Calculated properties

compound  space group  system  functional  remark  electron band mass [m_0]  experiment
Na2Cd3Se2S2  Cmm2  -  LDA  -  0.13  -
chalcopyrite CdSnP2  -  -  r2SCAN+D3(BJ)  -  0.08  electron mass = 0.035 m_e (density-of-states)
Al4P3As  Cm  -  PBEsol  doubtful  0.31  -
Al2AsSb  P3m1  -  PBE  -  0.10  -
Sn3ZnO4  Pmm2  sheet, 2 layers  PBE+D3(BJ)  -  0.80  -
Sb2Se2S  Pnma  -  LDA  doubtful  0.32  -
Ge2SeS3  C2  -  r2SCAN+D3(BJ)  -  0.69  -
Janus SnSSe  -  two-dimensional crystal, 3 ML  LDA  -  0.35  -
TaVMoO8  -  two-dimensional crystal  PBE  -  1.19  -
BiTeCl  P6_3mc  -  PBE+D3(BJ)  -  0.20  BiTeCl (P63mc): electron mass = 0.191 m_e (doped, in the basal plane, Shubnikov-de Haas oscillations)
HfSSe  C2/m  two-dimensional crystal, 2 ML  PBE+D3(BJ)  -  0.32  -
ZnSnO3  C2/m  -  PBE  -  0.16  -